DFT results

## CaCO₃ (Pnma, No. 62), -1% uniaxial strain along [001]
PBE results
a-axis lattice constant: 6.697 Å
lattice parameter b: 8.546 Å
c-axis lattice parameter: 4.497 Å
density ρ: 2.583 g/cc
average nearest-neighbour interatomic distance: 1.514 Å
min. Ca–1NN distance: 2.382 Å
lab value: CaCO3 (Pnma): a = 5.742, b = 4.963, c = 7.968 Å (diffraction, on the paper's own axes); unstrained CaCO3 (aragonite, Pnma): density = 2.94 g/cm³ (specific gravity)

## zinc-blende InP (F-43m), -2.25% uniaxial strain along [110]
PBEsol results
lowest Γ-point phonon frequency excluding acoustic modes (imaginary reported as negative): 296.4 cm^-1

## Mo₆SiAs (Pm3̄, No. 200)
PBE results
near-Fermi-level density of states (DOS, window half-width ≈ 0.2 eV): 0.512 states/eV per atom

## Cd4ZnSeS4 (Cm)
PBE results
computed smallest valence-to-conduction band gap at the same k-point: 1.070 eV

## Fe₂Co₃Mn₃ (R3̄m, No. 166)
PW91 results
near-Fermi-level density of states (DOS, window half-width ≈ 0.2 eV): 1.247 states/eV per atom
spin polarization around the Fermi energy: 30.76 %
largest single-site spin moment (m_max): 2.547 μ_B

## GaAlSb2 (Ima2)
PBEsol results
density ρ: 4.878 g/cc
average nearest-neighbour interatomic distance: 2.655 Å
a-axis lattice constant: 8.685 Å
lattice parameter b: 8.685 Å
c-axis lattice parameter: 12.28 Å

## ZrSi₅N₈ (I4̄, No. 82)
PET-MAD-S 1.6 (machine-learned potential) results
remark: without LO-TO splitting
highest optical phonon frequency at Γ: 991 cm^-1

## fcc Ca
vdW-DF-cx results
cell volume per atom: 40.7 Å³/atom
lab value: volume = 43.93 Å³/atom (298 K, diffraction)